Computed values

formula; space group; experiment; functional; result
ScIr2Al; Fm-3m; -; DFT-PBEsol; "density 12.89 g/cm³; states at Fermi level 0.06 per eV per atom"
B20 RhGe; P213; -; DFT-r2SCAN; root-mean-square Fermi velocity 3.45 10⁵ m/s
hexagonal SrPtP; P-6m2; -; DFT-PBEsol; phonon-limited resistivity at 300 K 27.9 μΩ cm
triclinic Ta3Ru4Rh2B6; P1; -; DFT-r2SCAN; formation energy -0.57 eV per atom
monoclinic TlBa2TaO6; C2/m; -; DFT-HSE06; calculated band gap 3.77 eV
trigonal GaGeSe; P-3m1; -; r²SCAN+rVV10; volume 24.0 Å³ per atom
KAuGeH; P3m1; -; DFT-PBE; "density 5.77 g/cm³; energy above competing phases 14 meV/atom; cohesive energy 2.70 eV/atom; states at Fermi level 0.28 per eV per atom"
SrGaSi; P-6m2; -; DFT-r2SCAN; formation energy -0.55 eV per atom
rhombohedral ZrSnO3; R-3c; -; DFT-r2SCAN; magnetic moment 0.00 μB per atom
orthorhombic Nb3B3C; Cmcm; volume 10.47 Å³/atom (diffraction); PBEsol, at 300 K with vibrations; volume at 300 K with vibrations by PBEsol 10.39 Å³ per atom
CsPaB2O6; Pmn21; -; DFT-r2SCAN; calculated band gap 3.63 eV
As2S3; C2; As2S3 (phase not stated): band gap 2.44 eV; r²SCAN+rVV10; calculated band gap 1.39 eV
orthorhombic CaMg2Ag; Cmcm; -; DFT-PBEsol; calculated band gap 0.00 eV
RbH; P63/mmc; -; DFT-r2SCAN; magnetic moment 0.00 μB per atom
tetragonal K2TlInTe4; I-42m; -; r²SCAN with spin-orbit coupling; band gap with spin-orbit coupling in r2SCAN 0.55 eV
rhombohedral BaTeS3; R3c; -; DFT-r2SCAN; volume 30.7 Å³ per atom